Computed values

formula  symmetry  case  method  remark  calculated bandgap energy [eV]  experiment
LaN2(010) slab  No. 15  8.2 Å slab  r2SCAN meta-GGA  -  0.0  -
InZn3Pt4Mg4  No. 215  -  HSE06 hybrid DFT  -  0.0  -
MoNbTi2C4(11-20) slab  No. 166  6.1 Å slab  HSE06 hybrid DFT  -  0.0  -
Ag2Pd5  No. 15  -  PBEsol+DMFT  -  0.0  -
GdLiO2  No. 62  -  HSEsol  -  5.7  -
TaWVC3(11-20) slab  No. 156  6.1 Å slab  rev-vdW-DF2  -  0.0  -
MnRaSbF  No. 129  -  HSE03  not the ground state  0.0  -
NbTa2AsP2  No. 38  -  HSE06 hybrid DFT  -  0.0  -
Ti3Hf3GeSi2(10-10) slab  No. 189  18.1 Å slab  HSE06 hybrid DFT  -  0.0  -
CuCoS2  R-3m  (11-20) surface, 11.6 Å film  HSE06 hybrid DFT  -  1.3  -
V2SnPt2Se10  Cm  sheet, 2 layers  HSE06+D3(BJ)  -  0.2  -
CaGe3(101) slab  No. 139  12.6 Å slab  HSE06 hybrid DFT  -  0.0  bulk CaGe3 (I4/mmm): band gap = 0 eV (a metal, no gap)